Computed values

MACE-MPA-0 (machine-learned potential) predicts that rhombohedral ordered In0.8Al0.2As0.6Sb0.4 (R3m) (-0.75% biaxial strain in the (0001) plane) has a strain-induced change in total energy of 1.009 meV/atom and an average in-plane stress (tensile positive) of -0.701 GPa. Experiment gives Li2GeO3 (orthorhombic, Cmc21) a refractive index of 1.73 (at 589 nm, single value). GGA-PBEsol predicts that orthorhombic Li2GeO3 (P212121) has a direction-averaged optical dielectric constant of 3.041 and a static refractive index n(0) averaged over directions of 1.744. GGA-PBEsol predicts that rhombohedral ordered Cd0.75Zn0.25Se0.25Te0.75 (R3m) has a bulk elastic modulus of 45 GPa. GFN1-xTB (tight binding) predicts that InGaAl3As5 (R3m) has a V/N of 23.0 Å3/atom. r²SCAN+rVV10 predicts that CaNiRuGe2 (I-4m2) has an average DOS within approximately ±0.4 eV of the Fermi level of 0.395 states/eV per atom. MS-PBEl predicts that tetragonal Ti2NiH2 (I4/mmm) has a heat of formation of -0.40 eV atom⁻¹. r²SCAN predicts that trigonal HfSn2S4Se2 (P-3m1) has an electron effective mass m* of 0.45 m₀. Experiment gives InSn (phase not stated) a band gap of 0 eV (a metal, no gap). rVV10 predicts that InSn (Pm-3m) has a theoretical energy gap of 0.00 eV. HISS+SOC gives tetragonal AlLaZnIn2 (I-4m2) a theoretical energy gap of 0.00 eV. r²SCAN gives tetragonal Li2CaSiSe4 (I-4) (remark: without LO-TO splitting) a highest-frequency Γ mode without LO–TO splitting of 411 1/cm. Experiment gives unstrained Pt3Ag (Pm-3m) a volume of 14.83 Å³/atom (diffraction). r²SCAN gives L12 Pt3Ag (Pm-3m) (+2% uniaxial strain along [110]) a V/N of 15.7 Å3/atom. optB88-vdW predicts that SrCa2Zn2Ga2 (R-3m) (remark: doubtful: it includes the strain energy of another functional's geometry) has a heat of formation of -0.42 eV atom⁻¹.